Calculated properties

## hexagonal NaCdP (space group P6_3mc)
GGA-PBEsol results
C44: 6.89 GPa
VRH Poisson's ratio: 0.282
aggregate compressional wave velocity VP: 3.855 km s⁻¹
polycrystalline shear wave velocity: 2.124 km s⁻¹
Debye temperature derived from elastic moduli: 240.9 K

## trigonal Au2CuSn (space group P3m1)
GGA-PBE results
formation enthalpy: 0.10 eV/atom

## zinc-blende AlP (space group F-43m), -3% uniaxial strain along [110]
DFT-LDA results
strain energy per atom: 7.736 meV atom⁻¹
σ_uniaxial (tensile > 0): -4.174 GPa

## trigonal PbGeP2 (space group P3m1)
PBE0 results
calculated electronic band gap: 1.36 eV

## In2AlP2As (space group P3m1)
PBE+D4 results
softest optical mode frequency at q = 0 (negative if unstable): 43.74 cm⁻¹

## C15 HfNi2 (space group Fd-3m)
GGA-PBEsol results
atomic volume: 13.3 A^3/atom
experiment: volume = 13.72 Å³/atom (diffraction)

## trigonal ZrSe2 (space group P-3m1)
optB88-vdW results
calculated electronic band gap: 0.33 eV
experiment: band gap = 1.1 eV (1T)

## orthorhombic NbWS4 (space group Cmmm)
GGA-PBE results
DOS within ~0.2 eV of EF: 0.654 states/eV per atom

## triclinic CuWO4 (space group P-1), +1% uniaxial strain along [010]
GGA-PBE results
largest on-site spin moment: 0.610 Bohr magnetons
strain energy per atom: 0.453 meV atom⁻¹
σ_uniaxial (tensile > 0): 1.366 GPa
experiment: unstrained CuWO4 (P-1): ordered moment = 0.67 μB (for Cu)

## trigonal Cu2InGaO4 (space group P-3m1), on the lattice of Cu2InAlO4
GW (G0W0@PBE) results
calculated electronic band gap: 1.55 eV

## monoclinic Li2CoGeO4 (space group P2/m), +2% uniaxial strain along [010]
SCAN results
total magnetic moment per atom: 0.38 Bohr magnetons per atom

## trigonal CdZnSSe (space group P3m1)
DFT-LDA results
atomic volume: 22.6 A^3/atom